formula; space group; theory; remark; cell volume per atom [Å³ per atom]; lab value
NaZn2AlSeS3; Cm; DFT (PBEsol); -; 21.6; -
Sc2AlSe; R-3m; SevenNet-l3i5 (machine-learned potential); -; 21.4; -
Ni5Al3; Pbam; MEAM (force field); doubtful: it relaxed to a cell whose proportions differ from the given one's by over 8%; 11.7; -
Zr6AgGa; Pm-3; BEEF-vdW; -; 21.2; -
MnFe2CoNi6; P21/m; DFT (r2SCAN); -; 11.1; -
CoAgCu4; P4mm; r2SCAN+rVV10; -; 12.2; -
Zr3AlSe; Cmcm; optPBE-vdW; -; 21.8; -
Mg4Cd6SeS3Te6; C2; SevenNet-0 (machine-learned potential); -; 31.6; -
NiCu3Al2; C2/m; EAM (force field); -; 13.4; -
Sr2Sn3O8; C2/m; DFT (PBEsol); -; 14.9; -
Ni2Se3; R-3c; DFT (PBEsol); -; 16.7; -
In2Al5GaTe4S4; Cm; rVV10; -; 27.9; -
VZn3Pt5; Imm2; hybrid DFT (HSE06); doubtful: the cells may be in different spin or electronic states, so their differences needn't come from the stated change; 14.6; -
Ba2AuN; R-3m; MACE-MPA-0+D3(BJ) (machine-learned potential); -; 27.7; -
tetragonal tungsten trioxide; P4/nmm; DFT (LDA); -; 13.6; volume 13.83 Å³/atom (diffraction)
Ba2SrAg; Pnma; DFT (PBEsol); -; 43.8; -
Ba12Al2Zn; I4/m; DFT (r2SCAN); -; 52.2; -
Mo12Rh3Pb; Fm-3; DFT (r2SCAN); -; 15.7; -
RuZn3Cd3; C2/m; PET-OMat-S (machine-learned potential); -; 18.4; -
Ba2Ag4Sn3Ge; Amm2; DFT (r2SCAN); -; 26.0; -
TiTaCu; P4/nmm; EAM (force field); -; 16.2; -
LaBiO2Te; Fmm2; hybrid DFT (HSE06); -; 21.1; -
BeCdSnSiP4; I-4; PBEsol+D3; -; 20.0; -
GeSiCSn; Pmm2; DFT (PBEsol); -; 18.2; -